DFT results

DFT-PBEsol gives CrTiHfN3 (010) (space group Imm2) (slab thickness = 4.3 Å) a magnetic moment per atom of 0.46 μB/atom. DFT-PBE gives Pd2Ni3 (space group C2/m) a magnetic moment per atom of 0.56 μB/atom. DFT-PBE predicts that Fe2Ni (10-10) (space group P-3m1) (slab thickness = 10.5 Å) has a magnetic moment per atom of 2.03 μB/atom. vdW-DF2 gives C38-type MnAlGe (100) (slab thickness = 7.8 Å) a magnetic moment per atom of 0.82 μB/atom. optB88-vdW gives a 2D slab of BiI3-type VBr3 (1-layer) a magnetic moment per atom of 0.50 μB/atom. DFT-PBEsol gives the (110) surface of MnFe2Co (space group P4mm) (7.9 Å film) a magnetic moment per atom of 2.08 μB/atom. LDA (VWN) gives TiVTe4 (space group P2/m) a magnetic moment per atom of 0.15 μB/atom. DFT-PBE gives Heusler Ni2MnSn (110) (slab thickness = 8.6 Å) a magnetic moment per atom of 1.10 μB/atom. DFT-PBE predicts that a 2D slab of CrNbS4 (space group Cm) (1-layer) has a magnetic moment per atom of 0.17 μB/atom. DFT-PBE gives NaCrSe2 (space group R-3m) a magnetic moment per atom of 0.75 μB/atom. Experiment gives it a saturation moment per atom of 0.75 μB (single crystal, in a saturating field, 2 K, SQUID magnetometry). DFT-PBE predicts that orthorhombic CoTe2 (space group Pnnm) (remark: doubtful) has a magnetic moment per atom of 0.21 μB/atom. revPBE predicts that Fe4Ni (space group C2/m) has a magnetic moment per atom of 2.11 μB/atom. Measurements on Fe0.8Ni0.2 (alloy) find a saturation moment per atom of 2.22 μB.